Computed values

We ran r2SCAN+SOC on AgGa4AlSe8 [P-42m] and found that its average volume per atom is 25.0 Å³ per atom. When Er2PdAg [P4/mmm, tetragonal] is calculated with GGA-PBEsol, the average volume per atom is 21.6 Å³ per atom. We ran GGA-PBEsol on NbMo [Imma, orthorhombic] and found that its average volume per atom is 16.3 Å³ per atom. We ran MS0 on Hf2TaSn [Cmcm, orthorhombic] and found that its average volume per atom is 19.9 Å³ per atom. We ran PET-MAD-S 1.6 (machine-learned potential) on Ti5W3 [Cmmm, orthorhombic] and found that its average volume per atom is 16.3 Å³ per atom. When AuNO2F6 [P2/m, monoclinic] (at 0.5 GPa) is calculated with rVV10, the average volume per atom is 12.8 Å³ per atom. We ran rigid-ion Morse (force field) on magnesium orthogermanate [Imma, orthorhombic] (uniaxial [001] strain of +2%) and found that its average volume per atom is 10.6 Å³ per atom. As measured, unstrained Mg2GeO4 (Fd-3m) has a volume of 10.01 Å³/atom (diffraction). When ordered Sc0.75In0.25N [I4/mmm, tetragonal] (at 4.5 GPa) is calculated with r²SCAN, the average volume per atom is 11.5 Å³ per atom. We ran r²SCAN on In5GaAs2Sb4 [C2, monoclinic] ((001)-plane biaxial strain: +3%) and found that its average volume per atom is 32.9 Å³ per atom. When SrCuH3 [Cmc21] is calculated with GGA-PBEsol, the average volume per atom is 11.9 Å³ per atom. When Cd3Zn3S2Te4 [Cm, monoclinic] ((001)-plane biaxial strain: +0.5%) is calculated with r²SCAN, the average volume per atom is 28.7 Å³ per atom. We ran OFR2 on MgTiRuIr [F-43m, cubic] ((111)-plane biaxial strain: +1%) and found that its average volume per atom is 14.5 Å³ per atom. We ran r²SCAN on BaIrNiAs2 [I-4m2, tetragonal] and found that its average volume per atom is 20.9 Å³ per atom. We ran GGA-PBEsol on VNi2Al [Fm-3m, cubic] and found that its average volume per atom is 11.8 Å³ per atom. We ran GGA-PBEsol on GaB4N4P [R3m, rhombohedral] and found that its average volume per atom is 8.0 Å³ per atom. When Cu2ZrTe3 [C2/m] (at 6 GPa) is calculated with GGA-PBEsol, the average volume per atom is 21.8 Å³ per atom. When NaTlS2 [R3m] is calculated with GGA-PBEsol, the average volume per atom is 22.3 Å³ per atom. We ran PET-OMAD-S (machine-learned potential) on stannite Cu2HgGeS4 [I-42m] (+0.5% biaxial strain in the (110) plane) and found that its average volume per atom is 19.5 Å³ per atom. Experiment gives unstrained Cu2HgGeS4 (I-42m) a volume of 19.84 Å³/atom (diffraction). We ran r²SCAN on Cs2VI3F [Immm, orthorhombic] and found that its average volume per atom is 37.2 Å³ per atom. We ran r²SCAN on InSn [P4/mmm, tetragonal] (uniaxial [100] strain of +1%) (remark: doubtful: the k-mesh, or the interpolation on it, may be too coarse) and found that its average volume per atom is 27.0 Å³ per atom. When Ti2GaC [R3m, rhombohedral] is calculated with MACE-MPA-0 (machine-learned potential), the average volume per atom is 13.7 Å³ per atom. When NbVS5 [Pnma] is calculated with r²SCAN, the average volume per atom is 30.6 Å³ per atom. We ran GAM on Y4CuAg3Sn2 [Cm, monoclinic] (remark: doubtful: it relaxed to a cell whose proportions differ from the given one's by over 8%) and found that its average volume per atom is 23.9 Å³ per atom. When Zn3Se2Te [C222, orthorhombic] is calculated with PET-OMat-S+D3(BJ) (machine-learned potential), the average volume per atom is 22.0 Å³ per atom.